SmPdAl (space group P-62m) was studied in r2SCAN meta-GGA, where its V/N equals 20.5 Å3/atom.
Be2InF7 (space group P21) was studied in r2SCAN+rVV10, where its V/N equals 13.5 Å3/atom.
anti-NiAs-type rhodium monoboride was studied in DFT (PBE), where its V/N equals 10.2 Å3/atom.
TmCuSb2 (space group P4/nmm) was studied in r2SCAN meta-GGA, where its V/N equals 22.2 Å3/atom.
Pd8Sb (space group I4/mmm) was studied in r2SCAN meta-GGA, where its V/N equals 15.4 Å3/atom.
Ba2Se2S (space group Cc) was studied in r2SCAN+rVV10, where its V/N equals 31.3 Å3/atom.
Ta2NbBi (space group P4/mmm) was studied in r2SCAN+rVV10, where its V/N equals 21.5 Å3/atom.
In experiments on Ca(OH)2 (P-3m1), the volume is 10.96 Å³/atom (diffraction). Ca(OH)2 (space group P-3m1) was studied in r2SCAN meta-GGA, where its V/N equals 10.8 Å3/atom.
Within r2SCAN meta-GGA, SmPd2Au3 (space group Imm2) is found to have a V/N of 18.7 Å3/atom.
Within r2SCAN+rVV10, PbGeS2 (space group P1) is found to have a V/N of 24.1 Å3/atom.
Within r2SCAN+D4, AgCuI2 (space group P3m1) is found to have a V/N of 28.4 Å3/atom.
RaBaPt2Si2 (space group P21) was studied in r2SCAN meta-GGA, where its V/N equals 25.3 Å3/atom.
Experimentally, Tb3Cu4Si4 (Immm) has a volume of 16.72 Å³/atom (diffraction). Within r2SCAN meta-GGA, Tb3Cu4Si4 (space group Immm) is found to have a V/N of 16.8 Å3/atom.
Au3InPb (space group P-3m1) was studied in r2SCAN+rVV10, where its V/N equals 22.4 Å3/atom.
Within r2SCAN meta-GGA, TlThN (space group P4/nmm) is found to have a V/N of 23.7 Å3/atom.
When TmBO3 (P63/mcm) is measured, the volume is 10.88 Å³/atom (diffraction). Within r2SCAN meta-GGA, TmBO3 (space group Cmcm) is found to have a V/N of 10.4 Å3/atom.